Crystal & Space group & Case & observed & Theory & Result \\
\hline
ordered Si0.5Ge0.5 & Pmm2, #25 & +2.4% biaxial strain in (001), no Poisson relaxation & - & GFN1-xTB (tight binding) & lowest optical phonon at the zone centre (negative if imaginary) 80.79 cm⁻¹ \\
Cu3AsS4 & Pmn21 & +0.5% biaxial strain in the (001) plane & unstrained Cu3AsS4 (Pmn21): smallest direct gap = 1.44 eV (optical and photocurrent spectra) & DFT-HSE06 & calculated smallest direct gap 0.656 eV \\